First-principles data

When monoclinic Sb₄Al₄P₃As₅ (Cm, No. 8) is calculated with PBEsol (remark: doubtful: the gap is so narrow that the bands may be crossed or inverted), the theoretical smallest valence-to-conduction band gap at the same k-point is 0.510 eV.

We ran PET-OMAD-S (machine-learned potential) on triclinic Cd₂SnPbPAs₃ (P1, No. 1) and found that its ΔHf is 0.01 eV/atom.

We ran rVV10 on trigonal Au₃Ga₃S₃Te₂Se (P31m, No. 157) and found that its lowest optical phonon frequency at Γ (imaginary shown as negative) is 31.73 cm-1.

We ran r²SCAN+SOC on tetragonal BeLi₂Br₄ (I-42m, No. 121) and found that its volume is 26.3 Å³ per atom.

We ran mBEEF on cubic Rb₂NaBaF₆ (Fm-3m, No. 225) (remark: doubtful: the average over energy may be far from the value at the Fermi level itself, and can even change the other way) and found that its density of states within about 0.2 eV of the Fermi energy is 1.375 states/eV per atom.

When Ga3AlN4 (R3m) (+1.6% uniaxial strain along [11-20]) is calculated with r2SCAN, the strain energy is 2.643 meV/atom and the uniaxial normal stress (compression negative) is 4.715 GPa.

When hexagonal Ti₆InGe (P-6m2, No. 187) is calculated with r2SCAN, the volume is 16.9 Å³ per atom.

We ran r2SCAN on monoclinic Bi₂AsSeS (C2/m, No. 12) and found that its ΔHf is -0.29 eV/atom.

We ran r2SCAN on monoclinic LiNb₃O₈ (C2/c, No. 15) and found that its ΔHf is -2.86 eV/atom.

When tetragonal RuIrGe₂ (P4/mmm, No. 123) is calculated with LDA, the density of states within about 0.2 eV of the Fermi energy is 0.703 states/eV per atom and the mean Fermi speed is 3.801 10⁵ m/s.

When Td-WSe₂ (Pmn2₁, No. 31) is calculated with rVV10, the volume is 22.0 Å³ per atom. Experiment gives WSe2 (P63/mmc) a volume of 20.26 Å³/atom (diffraction).

When rhombohedral Sc₃AlO₆ (R-3, No. 148) is calculated with PBEsol, the ΔHf is -3.51 eV/atom.

We ran revTPSS on tetragonal InAl₂P₃ (I-4m2, No. 119) and found that its theoretical band-gap energy is 1.54 eV.

We ran HSE06 on orthorhombic NaLi₃Cl₄ (Imm2, No. 44) (remark: doubtful: the cell and its end members may not have kept one structure) and found that its LiCl–NaCl mixing energy (P63/mmc endmembers as reference) is 21.55 meV/atom.

When trigonal RbAgSiF₆ (P312, No. 149) is calculated with HISS, the theoretical band-gap energy is 6.36 eV.

We ran LDA on tetragonal Cs₂NaAuO (P4/mmm, No. 123) and found that its volume is 28.9 Å³ per atom.